Calculated properties

With MACE-MPA-0 (machine-learned potential), we obtain for monoclinic AgCo14Rh in Cm, #8 a volume of 11.6 Å³/atom.
Calculations on orthorhombic ZrO2 (zirconia) in Pbcn, #60 with rigid-ion Morse (force field) yield a volume of 12.6 Å³/atom. As measured, ZrO2 (P21/c) has a volume of 11.73 Å³/atom (298 K, diffraction).
With DFT (PBEsol), we obtain for orthorhombic FeGa12Ni3 in Amm2, #38 a volume of 15.4 Å³/atom.
Calculations on Ag2In2Te3Se in C2 with r2SCAN meta-GGA yield a volume of 32.5 Å³/atom.
With r2SCAN meta-GGA, we obtain for orthorhombic AgCuGa2Pt4 in Cmmm, #65 a volume of 14.7 Å³/atom.
Calculations on MoPAs in C2/m with r2SCAN meta-GGA yield a volume of 15.7 Å³/atom.
Calculations on monoclinic Cd2Mg3O6Zn in Cm, #8 with DFT (PBEsol) yield a volume of 13.1 Å³/atom.
With DFT (PBEsol), we obtain for cubic CoV in Pm-3m, #221 a volume of 11.7 Å³/atom.
Calculations on monoclinic CaCd2P3Sr in Cm, #8 with PET-OMAD-S (machine-learned potential) yield a volume of 22.6 Å³/atom.
Calculations on tetragonal Nb2Se in P4/nmm, #129 with GFN1-xTB (tight binding) (remark: doubtful: it relaxed to a cell whose proportions differ from the given one's by over 8%) yield a volume of 17.4 Å³/atom. When Nb2Se (C2/m) is measured, the volume is 18.51 Å³/atom (diffraction).
Calculations on monoclinic CuAlTe2 (copper aluminum ditelluride) in Pm, #6 with rVV10 yield a volume of 27.0 Å³/atom.
With PET-OMat-S (machine-learned potential), we obtain for Co2Ni7PtPd2 in I4mm a volume of 12.0 Å³/atom.
Calculations on spinel cadmium aluminate with DFT-LDA yield a volume of 10.2 Å³/atom.
With DFT-LDA, we obtain for tetragonal BaCaZn in I4mm, #107 a volume of 31.2 Å³/atom.
With PBEsol+D3(BJ), we obtain for rhombohedral As2Au3H3La3P in R3, #146 a volume of 17.0 Å³/atom.
With SevenNet-0 (machine-learned potential), we obtain for tetragonal CoPt5 in P4/mmm, #123 a volume of 15.1 Å³/atom.